Experiment gives FeS (P-62c) a volume of 15.10 Å³/atom (diffraction). DFT-PBEsol predicts that ferrous sulfide (FeS) in P6_3/mmc has a volume of 11.8 Å³/atom. optB88-vdW predicts that GeSiTi2 in Pmmm (10 GPa) has a volume of 14.5 Å³/atom. DFT-PBEsol gives InNiPd2 in F-43m (4 GPa) a volume of 14.4 Å³/atom. DFT-r2SCAN gives Pb3ZrSn2O9 in Pmm2 (+1% biaxial strain in the (001) plane) an energy relative to the unstrained cell of 2.287 meV/atom and a mean in-plane stress, positive in tension of 2.592 GPa.